r2SCAN with the gap of HSE06, with independent particles run on Ta2Ir2GaAs (I-42d) finished: n_max at 1550 nm = 4.06
SCAN run on KBa3Ti4H4O8 (P4/mmm) finished: largest atom-resolved magnetic moment = 0.49 μ_B, net magnetization = 0.00 T, absolute DOS spin polarization at E_F = 0.00 %, energetic preference for ferromagnetism over the lowest-lying alternative ordering = -16 meV per magnetic atom
r2SCAN run on trigonal Sr2Ge3O8 (P-3) finished: net magnetic moment μ = 0.0 μB per atom
r2SCAN run on wurtzite BN finished: volumetric mass density = 3.49 g cm⁻³, energy above the convex hull of competing phases = 78 meV per atom, cohesive energy E_c = 6.79 eV per atom [observed: density = 3.48 g/cm³ (wurtzite, 300 K); BN (phase not stated): cohesive energy = 6.68 eV per atom (heats of formation)]
r2SCAN+U run on monoclinic NiPtO3 (P2_1/c) finished: largest atom-resolved magnetic moment = 1.65 μ_B, net magnetization = 0.00 T, energetic preference for ferromagnetism over the lowest-lying alternative ordering = -1 meV per magnetic atom
r2SCAN with the gap of HSE06, with independent particles run on rhombohedral ZnAs2Cl2 (R-3m) finished: film k at 193 nm = 1.41, Re(ñ) of the film at 193 nm = 2.12
r2SCAN run on tetragonal SrAcGaTiO6 (P4_2/mmc), (102) face finished: specific surface energy = 1.4 J m⁻²
r2SCAN run on tetragonal PON (I4_1/a) finished: ΔH_f = -1.3 eV per atom [observed: PON (alloy, I-42d): formation enthalpy = -371.7 kJ/mol (298 K, high-temperature solution calorimetry in sodium molybdate melt)]
r2SCAN run on Pb6UO12 (R3) finished: mean atomic volume = 16 Å^3/atom
r2SCAN+rVV10 run on monoclinic Si3B4O12 (C2), (001) face finished: specific surface energy = 0.3 J m⁻²
r2SCAN run on cubic MgTi3N4 (Pm-3m) finished: minimum plasma frequency over polarization directions = 5.61 eV, ratio of the second-largest to the largest principal plasma energy = 1, solar absorptance of a flat surface = 48 %, light transmittance τ_v of a layer of thickness 200 nm under daylight illumination = 4 %, negative of the ratio of the real to the imaginary part of the permittivity at 555 nm = 0.00, optical reflectivity at a wavelength of 555 nm = 19 %
HSE06 run on cubic Cs4Zn6Ga4SnBi12 (I-43m) finished: calculated electronic band gap = 0.6 eV
r2SCAN run on tetragonal Ir3Ga4Al (P-4n2) finished: shear modulus = 79 GPa, elastic modulus (E) = 208 GPa
r2SCAN+D4 run on MgHfTe2IBr (P3m1) finished: shear modulus = 13 GPa, elastic modulus (E) = 32 GPa
derived from AMSET without the carriers' screening of phonons (r2SCAN's bands fitted to HSE06's, with spin-orbit coupling), and from the phonons' Boltzmann equation (r2SCAN) run on rhombohedral MoO3 (R-3), temperature: 300 finished: ZT_max (n-type, T = 900 K, κ_ph scaled from 300 K) = 0.49
r2SCANh, of the electrons alone, at long wavelengths run on CsCdAuTe2 (Cccm) finished: birefringence magnitude = 0.296, refractive index = 2.328